First-principles data

crystal & space group & system & experiment & functional & result \\
\hline
Zr5Te4 & I4/m & -1.6% biaxial strain in the (001) plane & unstrained Zr5Te4 (I4/m): volume = 24.74 Å³/atom (293 K, diffraction) & DFT (PBEsol) & average volume per atom 24 Å³ per atom \\
Ta3W3Ti2 & Immm & - & - & HSE12 & computed E_gap 0.0 eV \\
rhombohedral NiSnCl6 & No. 148 & - & - & DFT (PBEsol) & magnetization M 0.2 Bohr magnetons per atom \\
monoclinic AlBPSb & No. 6 & -3% biaxial strain in the (001) plane & - & DFT (PBEsol) & average volume per atom 18 Å³ per atom \\